Computed values

monoclinic MgSiO₃ (C2/m) / MACE-MPA-0 (machine-learned potential) / compression modulus 170 GPa; vs experimental value: MgSiO3 (perovskite): bulk modulus = 261 GPa (298 K, isothermal, converted from adiabatic, Brillouin spectroscopy)
monoclinic SnGe₄STe₄ (Cm), (010)-oriented surface, t_film = 6.3 Å / PBE / ionization potential (IP) 4.91 eV
Si, (111)-oriented surface, d_slab = 12.6 Å, hydrogen termination / revPBE / theoretical E_g^dir 1.751 eV; vs experimental value: bulk Si (Fd-3m): smallest direct gap = 3.4 eV (298 K, at Γ)
orthorhombic TaNbAsP (Imm2), (100)-oriented surface, t_film = 5.0 Å / PBEsol / work function φ 4.71 eV
orthorhombic strontium chloride SrCl₂ (Pnnm) / PET-OMAD-S (machine-learned potential) / mean atomic volume 32.5 Å³ per atom; vs experimental value: SrCl2 (Fm-3m): volume = 28.23 Å³/atom (diffraction)
HfSiC2 (R3m), (11-20) surface, 8.2 Å film / PET-OMAD-S (machine-learned potential) / surface energy γ 1.51 J/m2
orthorhombic hafnium platinum silicide HfPtSi₂ (Pmn2₁), neutral Pt vacancy, supercell size: 32 atoms, reference: pure elements / PET-MAD-S 1.6 (machine-learned potential) / E_f 2.16 eV
orthorhombic magnesium cadmium mercury telluride MgCdHgTe₃ (Imm2) / r2SCAN / effective mass of electrons 0.10 m_e
hexagonal mercury zinc selenide HgZnSe₂ (P6₃mc), (101̄0)-oriented surface, t_film = 7.3 Å / PET-OMAD-S (machine-learned potential) / surface energy γ 0.28 J/m2
C (Fd-3m) / HSE06@PBE / theoretical band gap 5.29 eV; vs experimental value: band gap = 5.33 eV (diamond)
tetragonal scandium aluminum nitride ScAlN₂ (P4/mmm), (110)-oriented surface, t_film = 6.4 Å / PBE / conduction band minimum below the vacuum level 2.31 eV
trigonal ZrTiSi₂O₈ (P3) / PBE / mean atomic volume 19.8 Å³ per atom
monoclinic indium gallium aluminum oxide InGaAl₂O₆ (Cm) / MACE-MPA-0 (machine-learned potential) / mean atomic volume 11.2 Å³ per atom
trigonal Cd₃Zn₃S₄Se₂ (P3m1), neutral Cd vacancy (site 3 of 3), 36-atom supercell / PBEsol / average displacement of first-nearest-neighbor atoms away from the defect site -0.246 Å / maximum host-atom displacement 0.303 Å
rhombohedral InSb₃Te₆ (R3m) / LDA / density of states within about 0.4 eV of the Fermi energy 0.176 states/eV per atom
lanthanum carbide LaC₂, thin film exposing the (001) face, approximately 13 Å thick / PBE+D3(BJ) / density of states within about 0.2 eV of the Fermi energy 0.319 states/eV per atom
rhombohedral scandium gallium nitride ScGaN₂ (R3̄m), (101̄0)-oriented surface, t_film = 3.6 Å / PBEsol / surface energy γ 1.81 J/m2
rhombohedral lithium tantalum niobium oxide Li₂TaNbO₆ (R3̄) / PBE0@PBE / theoretical band gap 5.40 eV
Ge3Si3N8 (R-3m), S substituting for N (next to 3 Ge and 1 Si), 1 in 16 / revPBE+D3(BJ) (remark: doubtful: it includes the strain energy of another functional's geometry) / substitutional energy 3.51 eV
WSeTe, neutral W-on-Te antisite in a sheet, under +1.2% of biaxial strain in its plane, 36-atom cell, from the pure elements / PBEsol / E_f 5.31 eV
orthorhombic BN (Cmc2₁), neutral interstitial B, +1.6% biaxial strain in the (112̄0) plane, 32-atom supercell / LDA (remark: doubtful: the moment doesn't fit the electron count, so bands are partly filled on this k-mesh) / net magnetic moment of the simulation cell (spin only) 0.750 μ_B / largest single-site spin moment (m_max) 0.287 μ_B
orthorhombic Ni-Al compound NiAl₅ (Cmmm), (100)-oriented surface, t_film = 3.9 Å / revPBE (remark: doubtful: it includes the strain energy of another functional's geometry) / surface energy γ 1.12 J/m2
wurtzite BeO (P63mc) / PBEsol / theoretical widest band gap in the vicinity of the Fermi level 7.469 eV / theoretical ε(lowest unoccupied) − ε(highest occupied) 7.469 eV; vs experimental value: band gap = 10.6 eV (wurtzite)
monoclinic Sb₃GaSe₂Te₄ (Cm) / PBE+D3(BJ) (remark: doubtful) / density of states within about 0.2 eV of the Fermi energy 0.122 states/eV per atom
trigonal GeSi₅ (P3m1), neutral interstitial F, supercell of 24 atoms, under germanium-rich conditions / PBEsol / E_f -1.42 eV
orthorhombic NiGe (Pnma), (001)-oriented surface, t_film = 5.7 Å / LDA (remark: doubtful: it includes the strain energy of another functional's geometry) / surface energy γ 1.84 J/m2
orthorhombic indium aluminum nitride InAl₂N₃ (Cmc2₁), (110)-oriented surface, t_film = 9.8 Å / r2SCAN / average nearest-neighbour interatomic distance 1.893 Å / vertical distance between the film's topmost and bottommost nuclei 8.080 Å / minimum nearest-neighbour distance 1.787 Å
InAlN2 (Cm) / HSE06@PBE / theoretical band gap 2.28 eV; vs experimental value: Al0.5In0.5N (alloy, wurtzite, P63mc): optical gap = 2.56 eV (film, sputtered on sapphire, degenerate n-type 10^20-10^21 cm-3, Burstein-Moss shifted)
rhombohedral gallium telluride GaTe (R3m), freestanding sheet, 1-layer / PBE+D3(BJ) / hole eff. mass (directional harmonic avg.) 2.092 m_e
CrB-type SrSi, (001)-oriented surface, t_film = 12.2 Å / r2SCAN+rVV10 (remark: doubtful) / density of states within about 0.2 eV of the Fermi energy 0.195 states/eV per atom
orthorhombic ZrGeO₄ (Cmmm), neutral Ge vacancy, supercell size: 24 atoms, reference: pure elements / PBEsol / E_f 10.35 eV
rutile HfO₂ (P4₂/mnm) / PBEsol / highest phonon frequency at q = 0 for the cell used in the calculation 799.1 cm^-1